Simulation summary

r2SCAN run on RuSiO4 [I-4, #82] finished: mean atomic volume = 16.1 Å³/atom
HSE06 run on CaY2S4 [P2/m] finished: calculated band-gap energy = 2.38 eV
r²SCAN+rVV10 run on BiGaZrO5 [P21/c] finished: mean atomic volume = 12.8 Å³/atom
r2SCAN run on V2GaSn [P-6m2, #187] finished: formation enthalpy = -0.05 eV/atom
r²SCAN+U run on BiW2O7 [P2/c, #13] (remark: the magnetic order is undecided) finished: magnetic moment per atom = 0.10 μ_B/atom
r2SCAN run on ThFeSi [I41md] finished: volumetric mass density = 8.62 g/cm^3, energy above the convex hull of competing phases = 66 meV atom⁻¹, E_coh = 5.54 eV/atom, total density of states (TDOS) at E_F = 0.58 per eV per atom
r²SCAN+rVV10 run on Ge2SiP4 [Pnma, #62] finished: volumetric mass density = 3.33 g/cm^3, energy above the convex hull of competing phases = 23 meV atom⁻¹, E_coh = 3.94 eV/atom
r2SCAN run on MnTaO4 [I4_1md, #109] finished: magnetic moment per atom = 0.67 μ_B/atom
r2SCAN run on In2C [P-3, #147] finished: magnetic moment per atom = 0.00 μ_B/atom
r2SCAN run on Ti6VMn6Fe2Ga2Si [C2/m, #12] finished: magnetic moment per atom = 0.03 μ_B/atom
r²SCAN+rVV10 run on Na15Sn4ReO18F2 [P2, #3] finished: mean atomic volume = 12.0 Å³/atom
HSE06 run on Fe3IrO6 [Ia-3] finished: calculated band-gap energy = 1.97 eV
PBEsol+DMFT at 600 K with a fixed double counting, paramagnetic run on Ti9N [R-3m, #166], double counting: fixed, bands: pbesol, kelvin: 600 finished: gap in the paramagnetic DMFT spectral function = 0.0 eV, DMFT mass enhancement = 1.29, DMFT-calculated electronic heat capacity coefficient per f.u. = 45.9 mJ/(mol K²), largest PM-state long-lived site magnetic moment along one axis calculated with DMFT = 0.28 μ_B, max. local √⟨m_z²⟩ (DMFT) = 1.72 μ_B
r²SCAN+rVV10 run on InGa3S6 [Cm] finished: volumetric mass density = 4.06 g/cm^3, energy above the convex hull of competing phases = 38 meV atom⁻¹, E_coh = 3.79 eV/atom
r2SCAN run on ordered In0.5Ga1.5O3 [Pna2_1, #33] finished: calculated minimum vertical gap between the valence and conduction bands = 2.72 eV [measured: In0.5Ga1.5O3 (alloy, monoclinic beta-Ga2O3 type (dominant), C2/m): band gap 4.55 eV (film)]
r²SCAN+rVV10 run on Ag4PtSe3 [P-1] finished: formation enthalpy = -0.17 eV/atom
r²SCAN+U+rVV10 run on Bi2CoGaO6 [P2_1/c, #14], spin-restricted finished: formation enthalpy = -1.48 eV/atom
r2SCAN run on In2TaO5 [P1, #1] finished: volumetric mass density = 7.38 g/cm^3, energy above the convex hull of competing phases = 52 meV atom⁻¹, E_coh = 5.68 eV/atom
r²SCAN+U run on CuCdO2 [C2/m, #12] finished: K_0 = 127 GPa
r2SCAN run on Fe11Co2Pd3 [Pm-3m, #221] finished: mean atomic volume = 12.5 Å³/atom
r²SCAN+U+rVV10 run on Cu6Si8CO22F4 [P-1] finished: volumetric mass density = 3.34 g/cm^3, energy above the convex hull of competing phases = 24 meV atom⁻¹
HSE06 with spin-orbit coupling run on Li2CdGeSe4 [Pmn2_1, #31] finished: offset of the lowest direct bandgap above the fundamental bandgap (HSE06 hybrid functional with spin–orbit interaction) = 0.00 eV, HSE06 band gap reduction due to spin-orbit coupling = 0.11 eV
r²SCAN+rVV10 run on ScSb3S6 [P21/m] finished: formation enthalpy = -0.78 eV/atom
r2SCAN run on Mo3TcC2 [P21] finished: magnetic moment per atom = 0.00 μ_B/atom
r2SCAN run on Cs4SnGe8 [Pmn2_1, #31] finished: mean atomic volume = 37.8 Å³/atom
r2SCAN run on MoMnFe [P4_122, #91], (102) facet finished: E_surf = 2.51 J/m2
r2SCAN run on InRhVO6 [P-1] finished: volumetric mass density = 5.17 g/cm^3, energy above the convex hull of competing phases = 127 meV atom⁻¹, E_coh = 5.00 eV/atom
r2SCAN run on MnInGaAlO6 [P31m, #157] finished: shear elastic modulus = 80 GPa, E = 211 GPa
r²SCAN+rVV10 run on BiInO3 [P21/c] finished: magnetic moment per atom = 0.00 μ_B/atom
r2SCAN run on BaAl2O3(TeO3) [Pm, #6] finished: magnetic moment per atom = 0.00 μ_B/atom
r2SCAN run on LaScHfO5 [Pbam] finished: formation enthalpy = -3.78 eV/atom
r2SCAN run on Lu2CdS4 [I-42d, #122] finished: K_0 = 58 GPa